Computed values

Crystal, Symmetry, Case, expt., Functional, Volume [Å³/atom]
triclinic MgS2O7, P1, -, -, HSE06 hybrid DFT, 13
monoclinic NiCo3FeSe5, C2, -, -, r2SCAN meta-GGA, 21
trigonal ThSiCl, P-3m1, -, -, optB86b-vdW, 25
trigonal BiGeTaO6, P312, -, -, r2SCAN+rVV10, 13
orthorhombic ordered SrMnSb0.5As1.5, Imm2, -, -, r2SCAN+rVV10, 24
monoclinic YMnFeO4, P2/m, -, -, r2SCAN meta-GGA, 13
cubic CsLiMoO4, -, -, -, DFT (PBE), 22
hexagonal CaAuSb, P63mc, -, CaAuSb (P63/mmc): volume = 23.85 Å³/atom (diffraction), r2SCAN meta-GGA, 25
rhombohedral MnTiF6, R-3, -, -, r2SCAN+U, 14
ThCoAl2Si, I4mm, -, -, r2SCAN meta-GGA, 18
orthorhombic Li3Ag2F12, Cmm2, -, -, r2SCAN meta-GGA, 12
triclinic CsHSO4·H2O, P1, -, -, r2SCAN+rVV10, 14
orthorhombic RbTlPb2F6, Pmc21, -, -, r2SCAN+rVV10, 19
tetragonal Cr5GaGe2, I4/mcm, without spin polarization, -, r2SCAN meta-GGA, 12
rhombohedral ordered NiAs0.75P1.25, R3, -, -, DFT (PBEsol), 14
tetragonal KPdOsCl7, P42/mmc, -, -, r2SCAN meta-GGA, 25
Li2SrNb2O7, I4/mmm, -, volume = 11.76 Å³/atom (diffraction), r2SCAN meta-GGA, 12
orthorhombic EuReB4, Cmmm, -, -, r2SCAN meta-GGA, 11
pyrite-type MgTe2, Pa-3, -, volume = 28.89 Å³/atom (diffraction), HSEsol, 28
hollandite KRu4O8, -, -, volume = 11.72 Å³/atom (diffraction), DFT (PBE), 12
tetragonal KCuZn2S3, P42/mmc, -, -, r2SCAN meta-GGA, 21
monoclinic LiCo2FeS4, C2, -, -, r2SCAN meta-GGA, 19
cubic Ca2ZnGe, Fm-3m, -, -, r2SCAN meta-GGA, 24
tetragonal Lu7Ni2B4C7, I4/mmm, -, -, r2SCAN meta-GGA, 13